Lu2CoGa3 (P63/mmc): calculated and measured properties

Lattice constant a: measured: 8.659 Å | calculated: PBE 8.651 Å
Volume: measured: 18.46 Å³/atom (diffraction) | calculated: PBE 18.44 Å³/atom
Lattice constant c: measured: 6.823 Å (diffraction) | calculated: PBE 6.827 Å